First-principles data

Q: What does SCAN give for CaSrRu2O6 (space group Amm2)?
A: The density of states within about 0.2 eV of the Fermi level is 0.310 states/eV per atom, the spin polarisation near the Fermi level is -71.96 % and the largest spin moment on one atom is 1.431 μB.

Task: estimate the PBEsol result for trigonal Ge2SbGaTe5 (space group P3m1, No. 156) (at a pressure of 2 GPa).
Answer: density of states within about 0.2 eV of the Fermi level 0.281 states/eV per atom

Q: What does PBEsol give for hexagonal Mn6IrPd (space group P-6m2, No. 187) (ε = +1.6% along [0001], all other strain components zero)?
A: The density of states within about 0.2 eV of the Fermi level is 0.794 states/eV per atom.

Q: What does optB88-vdW give for hexagonal Nb4P2O (space group P-6m2, No. 187)?
A: The density of states within about 0.2 eV of the Fermi level is 0.487 states/eV per atom.

Task: estimate the RPBE result for rhombohedral Nb3V3Sn2 (space group R32, No. 155) (-0.8% biaxial strain parallel to (0001)).
Answer: density of states within about 0.2 eV of the Fermi level 1.385 states/eV per atom

Q: What does LDA give for orthorhombic TiVSiGe (space group Pmm2, No. 25) (+3.6% biaxial strain parallel to (001), zero out-of-plane strain)?
A: The density of states within about 0.2 eV of the Fermi level is 0.703 states/eV per atom.

Task: estimate the LDA result for AuAg2In3 (space group Amm2) (+1% uniaxial strain along [100]).
Answer: density of states within about 0.2 eV of the Fermi level 0.293 states/eV per atom, energy relative to the unstrained cell 0.463 meV/atom and uniaxial stress, positive in tension 0.854 GPa

Task: estimate the MS2 result for hexagonal Mg3Al (space group P63/mmc, No. 194) (remark: doubtful).
Answer: density of states within about 0.2 eV of the Fermi level 0.461 states/eV per atom

Task: estimate the PBE result for cubic NiTa2 (space group Fm-3m, No. 225).
Answer: density of states within about 0.2 eV of the Fermi level 1.269 states/eV per atom and mean Fermi velocity 3.016 10⁵ m/s

Q: What does PBEsol give for InBNAs (space group R3m)?
A: The density of states within about 0.2 eV of the Fermi level is 0.039 states/eV per atom.

Q: What does r2SCAN give for monoclinic Hf2TiMoSi4 (space group Pm, No. 6) (-2% biaxial strain parallel to (001))?
A: The density of states within about 0.2 eV of the Fermi level is 0.444 states/eV per atom, the energy relative to the unstrained cell is 11.84 meV/atom and the mean in-plane stress, positive in tension is -6.019 GPa.

Q: What does PBEsol give for monoclinic Ti4Si3Ge (space group P2/m, No. 10) (-0.8% [001] uniaxial strain)?
A: The density of states within about 0.2 eV of the Fermi level is 0.516 states/eV per atom, the energy relative to the unstrained cell is 0.614 meV/atom and the uniaxial stress, positive in tension is -1.429 GPa.

Task: estimate the optB88-vdW result for tetragonal NiAg2Cu4 (space group I4mm, No. 107).
Answer: density of states within about 0.2 eV of the Fermi level 0.343 states/eV per atom

Q: What does PBE give for tetragonal Zr3Ti3In2C2 (space group P-4m2, No. 115) (+2.25% biaxial strain parallel to (001), zero out-of-plane strain)?
A: The density of states within about 0.2 eV of the Fermi level is 0.727 states/eV per atom, the energy relative to the unstrained cell is 15.57 meV/atom and the mean in-plane stress, positive in tension is 6.846 GPa.

Q: What does PBE+D3 give for tetragonal In2BiF (space group P4/nmm, No. 129) (-2.4% biaxial strain parallel to (001))?
A: The density of states within about 0.2 eV of the Fermi level is 0.256 states/eV per atom.

Task: estimate the SCAN result for hexagonal VSe (vanadium monoselenide) (space group P63/mmc, No. 194) (remark: not the ground state).
Answer: density of states within about 0.2 eV of the Fermi level 0.248 states/eV per atom, spin polarisation near the Fermi level -14.83 % and largest spin moment on one atom 2.514 μB

Task: estimate the WC result for Pd5CoGe3 (space group Amm2).
Answer: density of states within about 0.2 eV of the Fermi level 0.495 states/eV per atom

Task: estimate the PBE result for tetragonal LuZnTlC2 (space group P-4m2, No. 115) (remark: doubtful).
Answer: density of states within about 0.2 eV of the Fermi level 0.297 states/eV per atom

Task: estimate the LDA result for fcc cobalt (remark: doubtful).
Answer: density of states within about 0.2 eV of the Fermi level 1.302 states/eV per atom, spin polarisation near the Fermi level -49.83 %, elastic constant C44 183.5 GPa, Poisson's ratio (Hill average) 0.297 and longitudinal speed of sound in a polycrystal 6.722 km/s
As measured, it has a C44 of 92 GPa (298 K) and a Poisson's ratio of 0.337 (β (fcc), 298 K). As measured, Co (fcc + hcp) has a longitudinal speed of sound of 5.749 km/s (polycrystal, cast, mixed 33% fcc and 67% hcp).

Q: What does PBE+D3(BJ) give for WPI (space group P-6m2) (at 8 GPa)?
A: The density of states within about 0.2 eV of the Fermi level is 0.449 states/eV per atom.

Q: What does PBEsol give for tetragonal Pb4C3Ge (space group P-4m2, No. 115) (-1.5% biaxial strain parallel to (001)) (remark: doubtful)?
A: The density of states within about 0.2 eV of the Fermi level is 0.188 states/eV per atom and the energy relative to the unstrained cell is 2.985 meV/atom.

Q: What does PBEsol give for monoclinic La2MnAlO6 (space group C2/m, No. 12)?
A: The density of states within about 0.2 eV of the Fermi level is 0.168 states/eV per atom, the spin polarisation near the Fermi level is 99.98 % and the largest spin moment on one atom is 3.513 μB.

Q: What does SCAN give for orthorhombic LiLaPbP2 (space group Pmmm, No. 47)?
A: The density of states within about 0.2 eV of the Fermi level is 0.268 states/eV per atom.

Task: estimate the r2SCAN result for tetragonal Ti2CoCu (space group P4/mmm, No. 123) (-2% [100] uniaxial strain).
Answer: density of states within about 0.2 eV of the Fermi level 1.071 states/eV per atom, mean Fermi velocity 2.753 10⁵ m/s, energy relative to the unstrained cell 2.717 meV/atom and uniaxial stress, positive in tension -2.945 GPa